Calculated properties

Calculations on CaMg2Bi2 [P-3m1] (+3% uniaxial strain along [0001]) with DFT-PBEsol yield a hole mass (harmonic mean over directions) of 0.104 m_e, an energy relative to the unstrained cell of 4.116 meV/atom and a uniaxial stress, positive in tension of 1.573 GPa. In the lab, unstrained CaMg2Bi2 (P-3m1) shows a hole mass of 0.46 m_e (single crystal, density-of-states mass from room-temperature Seebeck and Hall data).

Calculations on sodium hydroxide (NaOH) [#57] (+1.5% biaxial strain in the (010) plane, other dimensions held) with DFT-PBE (remark: doubtful) yield a hole mass (harmonic mean over directions) of 1.401 m_e.

Calculations on barium copper sulfur fluoride (BaCuSF) [#129] (on the lattice of BaCuSeF) with DFT (LDA) yield a hole mass (harmonic mean over directions) of 0.889 m_e.

With DFT (LDA), we obtain for SnCs$_4$TeS$_3$ [#9] (remark: doubtful) a hole mass (harmonic mean over directions) of 2.037 m_e.

Calculations on PbHfSr$_2$O$_6$ [#225] with DFT (LDA) (remark: doubtful) yield a hole mass (harmonic mean over directions) of 1.194 m_e.

Calculations on Sn$_3$HfO$_8$ [#111] with revPBE (remark: doubtful) yield a hole mass (harmonic mean over directions) of 1.995 m_e.

Calculations on an isolated sheet of SnGeSe$_2$ (+4% biaxial strain in its plane) with DFT-PBEsol yield a hole mass (harmonic mean over directions) of 0.313 m_e, an energy relative to the unstrained cell of 23.50 meV/atom and a mean in-plane stress, positive in tension of 1.957 N/m.

With DFT-PBEsol, we obtain for TiSnPb$_2$O$_6$ [#225] (at 3 GPa) a hole mass (harmonic mean over directions) of 0.499 m_e.

With DFT-PBEsol, we obtain for Pb2ZrTiO6 [Pmm2] (+0.8% biaxial strain in the (001) plane) (remark: doubtful) a hole mass (harmonic mean over directions) of 0.530 m_e.

Calculations on tetragonal BaO2 [I4/mmm] (+2% uniaxial strain along [100]) with LDA (VWN) yield a hole mass (harmonic mean over directions) of 2.730 m_e.

Calculations on 2H delafossite copper gallium oxide (+0.5% biaxial strain in the (11-20) plane) with DFT (LDA) (remark: doubtful) yield a hole mass (harmonic mean over directions) of 2.995 m_e.

With DFT-PBEsol, we obtain for sodium metasilicate (Na$_2$SiO$_3$) [#36] (-1.2% biaxial strain in the (010) plane) (remark: doubtful) a hole mass (harmonic mean over directions) of 3.157 m_e.